- PbSiN2 (space group P3m1): r2SCAN+D3(BJ) calculated band gap 1.01 eV
- O6 Ru1 Sr2 Ti1 (space group P4/mmm), at 4.5 GPa: AM05 magnetic moment per atom 0.03 μ_B/atom
- rutile-type SiO$_{2}$: optB88-vdW harmonic average of the effective mass of holes over crystal directions 1.282 m_0
- zinc-blende FeN (space group F-43m): GGA-PBEsol atomic volume 9.2 Å^3/atom; vs observed: volume = 9.99 Å³/atom (diffraction)
- Br1 Cl1 I1 Pb1 Rb1 (space group Pmmm), on the lattice of CsPbIClBr: LDA calculated lowest direct bandgap 1.015 eV
- S4 V1 Zr1 (space group P-3m1), +1% biaxial strain in the (0001) plane: LDA largest atomic spin magnetic moment 1.030 μ_B
- ordered W$_{0.75}$Mo$_{0.25}$O$_{3}$ (space group Cm), +1.2% uniaxial strain along [100]: r²SCAN atomic volume 14.1 Å^3/atom
- LaLuSc2O6 (space group P-3m1), +0.5% biaxial strain in the (0001) plane: HSE calculated band gap 4.84 eV